MgO<sub>10</sub>V<sub>4</sub> (space group Amm2, orthorhombic), temperature: 300; r2SCAN+U (remark: without scattering by spins); largest eigenvalue of κ<sub>lat</sub> (r2SCAN+U, phonon BTE, T = 300 K): 4.52 W/(m K); κ<sub>lat</sub>,b (300 K, BTE, r²SCAN+U): 4.52 W/(m K)
LaMoO3 (space group Pnma), temperature: 300; r2SCAN+U (remark: without scattering by spins); largest eigenvalue of κ<sub>lat</sub> (r2SCAN+U, phonon BTE, T = 300 K): 5.37 W/(m K); κ<sub>l</sub>,avg (300 K, isotopically pure, BTE, r²SCAN+U): 5.28 W/(m K); r2SCAN+U phonon thermal conductivity in the a direction at 300 K from Boltzmann transport theory: 5.29 W/(m K); κ<sub>lat</sub>,b (300 K, BTE, r²SCAN+U): 5.02 W/(m K); c-axis lattice thermal conductivity at 300 K from the Boltzmann transport equation with r2SCAN+U: 5.37 W/(m K)
MgFeVMo3O14 (space group P1), temperature: 300, grain: 50; r2SCAN+U (remark: without scattering by spins); largest eigenvalue of κ<sub>lat</sub> (r2SCAN+U, phonon BTE, T = 300 K): 1.36 W/(m K); κ<sub>l</sub>,avg (300 K, isotopically pure, BTE, r²SCAN+U): 1.04 W/(m K); r2SCAN+U phonon thermal conductivity in the a direction at 300 K from Boltzmann transport theory: 1.14 W/(m K); κ<sub>lat</sub>,b (300 K, BTE, r²SCAN+U): 0.81 W/(m K); c-axis lattice thermal conductivity at 300 K from the Boltzmann transport equation with r2SCAN+U: 1.17 W/(m K)
Mg<sub>4</sub>O<sub>5</sub>V (space group R-3m, rhombohedral), temperature: 300; r2SCAN+U (remark: without scattering by spins); largest eigenvalue of κ<sub>lat</sub> (r2SCAN+U, phonon BTE, T = 300 K): 30.60 W/(m K); κ<sub>l</sub>,avg (300 K, isotopically pure, BTE, r²SCAN+U): 28.77 W/(m K); r2SCAN+U phonon thermal conductivity in the a direction at 300 K from Boltzmann transport theory: 30.60 W/(m K); κ<sub>lat</sub>,b (300 K, BTE, r²SCAN+U): 30.60 W/(m K); c-axis lattice thermal conductivity at 300 K from the Boltzmann transport equation with r2SCAN+U: 17.80 W/(m K)
sodium sulfite (space group P-3, trigonal); r2SCAN+U+rVV10; largest eigenvalue of κ<sub>lat</sub> (r2SCAN+U, phonon BTE, T = 300 K): 1.47 W/(m K)
Cl<sub>3</sub>CuMn (space group C2/m, monoclinic), temperature: 300; r2SCAN+U+rVV10 (remark: without scattering by spins); largest eigenvalue of κ<sub>lat</sub> (r2SCAN+U, phonon BTE, T = 300 K): 1.81 W/(m K); κ<sub>l</sub>,avg (300 K, isotopically pure, BTE, r²SCAN+U): 1.41 W/(m K); r2SCAN+U phonon thermal conductivity in the a direction at 300 K from Boltzmann transport theory: 1.81 W/(m K); κ<sub>lat</sub>,b (300 K, BTE, r²SCAN+U): 1.74 W/(m K); c-axis lattice thermal conductivity at 300 K from the Boltzmann transport equation with r2SCAN+U: 0.81 W/(m K)
Sc2TiO5 (space group Cmcm), temperature: 300; r2SCAN+U+rVV10; largest eigenvalue of κ<sub>lat</sub> (r2SCAN+U, phonon BTE, T = 300 K): 12.08 W/(m K); κ<sub>l</sub>,avg (300 K, isotopically pure, BTE, r²SCAN+U): 10.80 W/(m K); r2SCAN+U BTE 4ph share of heat-carrying phonon scattering at T = 300 K: 7.1 %; Λ<sub>50</sub> (r2SCAN+U phonon BTE, 300 K): 55.9 nm; r2SCAN+U phonon thermal conductivity in the a direction at 300 K from Boltzmann transport theory: 11.05 W/(m K); κ<sub>lat</sub>,b (300 K, BTE, r²SCAN+U): 9.21 W/(m K)
O'3-sodium nickel oxide (space group C2/m, monoclinic), temperature: 300, grain: 20; r2SCAN+U (remark: without scattering by spins); largest eigenvalue of κ<sub>lat</sub> (r2SCAN+U, phonon BTE, T = 300 K): 29.66 W/(m K); κ<sub>l</sub>,avg (300 K, isotopically pure, BTE, r²SCAN+U): 17.34 W/(m K); r2SCAN+U phonon thermal conductivity in the a direction at 300 K from Boltzmann transport theory: 13.13 W/(m K); κ<sub>lat</sub>,b (300 K, BTE, r²SCAN+U): 29.66 W/(m K); c-axis lattice thermal conductivity at 300 K from the Boltzmann transport equation with r2SCAN+U: 8.60 W/(m K)
zircon-type yttrium orthovanadate, temperature: 300; r2SCAN+U; largest eigenvalue of κ<sub>lat</sub> (r2SCAN+U, phonon BTE, T = 300 K): 11.54 W/(m K); κ<sub>l</sub>,avg (300 K, isotopically pure, BTE, r²SCAN+U): 9.33 W/(m K); r2SCAN+U BTE 4ph share of heat-carrying phonon scattering at T = 300 K: 7.0 %; Λ<sub>50</sub> (r2SCAN+U phonon BTE, 300 K): 24.5 nm; r2SCAN+U phonon thermal conductivity in the a direction at 300 K from Boltzmann transport theory: 8.20 W/(m K); κ<sub>lat</sub>,b (300 K, BTE, r²SCAN+U): 8.20 W/(m K) [measured: thermal conductivity 8.9 W/(m K) (in the basal plane, 295 K, quasi-one-dimensional flash method)]
O<sub>4</sub>V<sub>2</sub>Zr (space group Cmmm, orthorhombic), temperature: 300; r2SCAN+U (remark: without scattering by spins); largest eigenvalue of κ<sub>lat</sub> (r2SCAN+U, phonon BTE, T = 300 K): 27.15 W/(m K); κ<sub>l</sub>,avg (300 K, isotopically pure, BTE, r²SCAN+U): 16.17 W/(m K); r2SCAN+U phonon thermal conductivity in the a direction at 300 K from Boltzmann transport theory: 10.27 W/(m K); κ<sub>lat</sub>,b (300 K, BTE, r²SCAN+U): 10.42 W/(m K); c-axis lattice thermal conductivity at 300 K from the Boltzmann transport equation with r2SCAN+U: 27.15 W/(m K)
spinel manganese gallate, temperature: 300; r2SCAN+U (remark: without scattering by spins); largest eigenvalue of κ<sub>lat</sub> (r2SCAN+U, phonon BTE, T = 300 K): 16.14 W/(m K); κ<sub>l</sub>,avg (300 K, isotopically pure, BTE, r²SCAN+U): 16.22 W/(m K); r2SCAN+U phonon thermal conductivity in the a direction at 300 K from Boltzmann transport theory: 16.14 W/(m K); κ<sub>lat</sub>,b (300 K, BTE, r²SCAN+U): 16.14 W/(m K); c-axis lattice thermal conductivity at 300 K from the Boltzmann transport equation with r2SCAN+U: 16.14 W/(m K)
MnZrO3 (space group R3c), temperature: 300, grain: 20; r2SCAN+U (remark: without scattering by spins); largest eigenvalue of κ<sub>lat</sub> (r2SCAN+U, phonon BTE, T = 300 K): 7.62 W/(m K); κ<sub>l</sub>,avg (300 K, isotopically pure, BTE, r²SCAN+U): 7.17 W/(m K); r2SCAN+U phonon thermal conductivity in the a direction at 300 K from Boltzmann transport theory: 6.91 W/(m K); κ<sub>lat</sub>,b (300 K, BTE, r²SCAN+U): 6.91 W/(m K); c-axis lattice thermal conductivity at 300 K from the Boltzmann transport equation with r2SCAN+U: 7.62 W/(m K)